Formula; Symmetry; System; Functional; Remark; Mean atomic volume [Å3/atom]; lab value
SrSnS3; Pnma; +3% uniaxial strain along [100]; PBE+D3(BJ); -; 23.0; -
WMoN2; Imm2, No. 44; -; MACE-MPA-0 (machine-learned potential); -; 9.9; -
monoclinic NiP2; C2/c; +1.6% biaxial strain in the (100) plane; MACE-MPA-0+D3(BJ) (machine-learned potential); -; 14.5; unstrained NiP2 (C2/c): volume = 14.50 Å³/atom (diffraction)
Cs2AgInCl6 double perovskite; Fm-3m, No. 225; -; PBE+D3(BJ); -; 29.2; volume = 28.68 Å³/atom (213 K, diffraction)
Nb2MoVO8; Pm, No. 6; -1% uniaxial strain along [100]; MACE-MPA-0 (machine-learned potential); doubtful: it relaxed to a cell whose proportions differ from the given one's by over 8%; 12.2; -
In2PSb; P3m1, No. 156; -; PBEsol; -; 29.8; -
B2NP; Cm, No. 8; +1.2% uniaxial strain along [001]; SevenNet-0+D3(BJ) (machine-learned potential); -; 9.2; -
Ta2NbC3; P-3m1, No. 164; -; r2SCAN+D3(BJ); -; 11.0; -
ScPb2NbO6; Amm2, No. 38; -0.5% biaxial strain in the (001) plane; PBEsol; -; 13.6; -
rutile SnO2; -; -0.75% biaxial strain in the (110) plane; LDA; -; 12.0; unstrained SnO2 (P42/mnm): volume = 11.97 Å³/atom (diffraction)
Mo2SeTe3; P3m1; P3m1 order with 20% unlike pairs; LDA; -; 23.4; -
Ba2HfTe4; I4/mmm, No. 139; -; MACE-MPA-0 (machine-learned potential); -; 38.6; -
NbTiSiGe; Pmmm, No. 47; -; PBE; -; 16.0; -
La2TiRuO6; P4/mmm, No. 123; -; SevenNet-l3i5 (machine-learned potential); -; 12.5; -
RbLaS2; R-3m, No. 166; -1.6% uniaxial strain along [0001]; PBE+D3(BJ); -; 29.9; unstrained RbLaS2 (R-3m): volume = 30.54 Å³/atom (293 K, diffraction)
B2NAs; R3m; -; PBE; -; 9.9; -
HgBe2S2Se; Imm2, No. 44; -; PBEsol; -; 18.0; -
TaWMo2Se8; Cm, No. 8; +0.75% uniaxial strain along [001]; PBE+D3(BJ); -; 20.2; -
Fe5Co3Ni2; Cmmm, No. 65; +1% biaxial strain in the (001) plane; EAM (force field); -; 11.4; -
CaCu2O2; I4_1/amd, No. 141; at 20 GPa; rigid-ion Morse (force field); doubtful: it relaxed to a cell whose proportions differ from the given one's by over 8%; 9.8; -
Mg6ZnO7; C2/m, No. 12; -0.5% biaxial strain in the (100) plane; rigid-ion Morse (force field); -; 9.4; -
In2Al3As5; C2, No. 5; +1% biaxial strain in the (001) plane; PBE; -; 26.0; -
Ta3W3N4; P4mm, No. 99; -0.5% uniaxial strain along [110]; r2SCAN; -; 11.7; -
BaPbO3; P6_3/mmc, No. 194; -; PBEsol; -; 17.4; BaPbO3 (C2/m): volume = 15.47 Å³/atom (diffraction)
AuLi5Cl6; R3, No. 146; -; LDA; -; 19.7; -
Bi2Sb2SeTe5; Cm, No. 8; -; PBE+D3(BJ); -; 31.7; -
Sn3Ge3N8; P-6; -; PBE; -; 14.7; -
SbB3N4; Pmm2, No. 25; -; GFN1-xTB (tight binding); -; 13.4; -
MgZn2O3; P21/m; -; SevenNet-0+D3(BJ) (machine-learned potential); -; 9.7; -
RuIr; R-3m, No. 166; -; WC; -; 13.8; -
cubic LaFeO3; Pm-3m, No. 221; -; CHGNet 0.3.0 (machine-learned potential); -; 12.4; LaFeO3 (Pnma): volume = 12.10 Å³/atom (50 K, diffraction)
InBr; Pm-3m; -; PET-OMAD-S (machine-learned potential); -; 29.1; InBr (Cmcm): volume = 32.67 Å³/atom (diffraction)